Calculated properties

Ruddlesden-Popper TiSr2O4 in No. 139 | PBEsol | density ρ 5.069 g/cc | mean NN distance 2.100 Å | a 3.876 Å | cell length c 12.52 Å | average Ti-site bond length (6 nearest neighbors) 1.953 Å; vs experiment: density = 4.7 g/cm³, a = 3.88, c = 12.6 Å (K2NiF4 type, X-ray diffraction)
CuGaBr4 in P2/m | PBE+D3(BJ) | density ρ 5.070 g/cc | mean NN distance 2.563 Å | a 6.101 Å | lattice parameter b 3.756 Å | cell length c 6.472 Å | cell angle beta (conventional cell) 90.41 degrees
SiSn in P3m1 | PBEsol | density ρ 4.548 g/cc | mean NN distance 2.518 Å | a 4.205 Å | cell length c 10.50 Å | average Sn-site bond length (4 nearest neighbors) 2.695 Å
Ga2Sr in No. 191 | PBE | density ρ 4.774 g/cc | mean NN distance 2.840 Å | a 4.369 Å | cell length c 4.778 Å | average Sr-site bond length (12 nearest neighbors) 3.474 Å; vs experiment: a = 4.348, c = 4.736 Å (Guinier powder XRD)
CuTa in No. 166 | PBE | density ρ 12.92 g/cc | mean NN distance 2.799 Å | a 2.799 Å | cell length c 13.89 Å | minimum nearest-neighbour distance for Cu 2.799 Å
In2NAs in No. 160 | PBE | density ρ 5.934 g/cc | mean NN distance 2.322 Å | a 3.927 Å | cell length c 20.02 Å | average N-site bond length (4 nearest neighbors) 2.300 Å
GeBiGaS4 in I-4m2 | LDA | density ρ 5.520 g/cc | mean NN distance 2.551 Å | a 5.323 Å | cell length c 10.18 Å | average Ga-site bond length (6 nearest neighbors) 2.576 Å
KNaVNbO6 in Pmmm | PBE | density ρ 4.222 g/cc | mean NN distance 2.084 Å | a 3.921 Å | lattice parameter b 5.501 Å | cell length c 5.506 Å | average V-site bond length (6 nearest neighbors) 1.915 Å